Simulation summary

Q: What does DFT (PBE) give for BaSrTi2O6 (Amm2) (+1.5% uniaxial strain along [001], other dimensions held)?
A: The average distance from each atom to its closest neighbor is 2.068 Å, the d_min(Sr–first shell) is 2.665 Å and the longest Sr–X distance (X = first-shell neighbor) is 3.124 Å.

Q: What does PBEsol+D3(BJ) give for a two-dimensional structure of Ga2SeS (remark: doubtful)?
A: The ionization potential (IP) is 6.06 eV.

Task: estimate the MACE-MPA-0 (machine-learned potential) result for InGa2Al3Sb6 (Pm).
Answer: modulus of rigidity (Hill average) 23.70 GPa, VRH-averaged elastic modulus E 61.21 GPa, Poisson's ratio (Voigt–Reuss–Hill average) 0.292, hardness (Vickers, empirical estimate) 3.578 GPa, isotropic aggregate VP 4.103 km s⁻¹ and vt (polycrystal) 2.226 km s⁻¹

Q: What does PBE+U give for Mn7Co5O16 (C2)?
A: The maximum site-projected spin moment is 4.530 Bohr magnetons.

Q: What does DFT (PBE) give for MgPbHfTiO6 (F-43m)?
A: The me* is 0.45 m0.

Task: estimate the DFT (PBEsol) result for W2Si3Ge (Amm2).
Answer: theoretical E_gap 0.00 eV

Task: estimate the DFT (PBE) result for VPtTe4 (P2/m) (at 4 GPa).
Answer: density of states within about 0.2 eV of the Fermi energy 0.562 states/eV per atom, spin polarization ratio near the Fermi energy 45.74 % and maximum site-projected spin moment 1.833 Bohr magnetons

Task: estimate the r2SCAN meta-GGA result for TaNbC2 (P-6m2).
Answer: lowest q = 0 optical phonon frequency ν_opt (minus sign if imaginary) 154.2 cm-1

Q: What does revPBE give for TaVSi2 (R-3m) (remark: doubtful: it includes the strain energy of another functional's geometry)?
A: The ΔEf is 0.00 eV atom⁻¹.

Q: What does GLLB-SC give for Zn5Se2Te3 (Cm)?
A: The me* is 0.10 m0.

Q: What does Stillinger-Weber (force field) give for Cd4Hg2SSe5 (P3m1) (-0.8% biaxial strain in the (11-20) plane)?
A: The strain energy is 1.104 meV/atom and the direction-averaged in-plane stress σip (positive for tension) is -0.825 GPa.

Task: estimate the rSCAN result for Pt8GeSi3 (P2/m) (+1% biaxial strain in the (001) plane) (remark: doubtful: it includes the strain energy of another functional's geometry).
Answer: strain energy 0.269 meV/atom

Q: What does DFT (PBE) give for GeSiO4 (P63) (-0.5% biaxial strain in the (0001) plane)?
A: The cell volume per atom is 16.9 Å3/atom.

Q: What does DFT (PBE) give for Pb4Sn3Te7 (C2/m) (+3% uniaxial strain along [100], other dimensions held) (remark: doubtful)?
A: The me* is 0.13 m0.

Task: estimate the AM05 result for Cu2Sb (P4/nmm) (-1% uniaxial strain along [110]).
Answer: density of states within about 0.2 eV of the Fermi energy 0.283 states/eV per atom, strain energy 0.527 meV/atom and longitudinal stress in uniaxial tension (+) or compression (−) -0.994 GPa

Task: estimate the HSE06@PBE result for NaSr2O6Br (Fm-3m).
Answer: theoretical lowest direct band-gap energy E_dir 2.872 eV

Task: estimate the DFT (PBE) result for a two-dimensional structure of InI.
Answer: ionization potential (IP) 4.88 eV

Task: estimate the TPSS result for PdNi3Ge2Si2 (Pm) (-3% uniaxial strain along [100]).
Answer: density of states within about 0.2 eV of the Fermi energy 0.313 states/eV per atom

Q: What does DFT (PBEsol) give for Zn2TiSnO6 (R3) (+0.5% uniaxial strain along [0001])?
A: The theoretical E_gap is 2.63 eV.

Q: What does DFT (PBE) give for ZnSiN2 (P3m1) (at 10 GPa)?
A: The cell volume per atom is 10.2 Å3/atom.

Task: estimate the PBE+D3(BJ) result for Bi4Sb2Te5Se (P3m1) (+1% biaxial strain in the (0001) plane).
Answer: strain energy 1.342 meV/atom and direction-averaged in-plane stress σip (positive for tension) 0.667 GPa

Q: What does DFT (PBE) give for zinc-blende GaN (F-43m) (+2.4% biaxial strain in the (001) plane)?
A: The cell volume per atom is 12.1 Å3/atom.
When unstrained GaN (P63mc) is measured, the volume is 11.52 Å³/atom (diffraction).

Task: estimate the DFT (PBE) result for tetragonal ZrOS.
Answer: me* 0.43 m0

Q: What does MACE-MPA-0 (machine-learned potential) give for Pb2SnGeS6 (Amm2) (remark: doubtful: it relaxed to a cell whose proportions differ from the given one's by over 8%)?
A: The bulk modulus B0 is 14 GPa.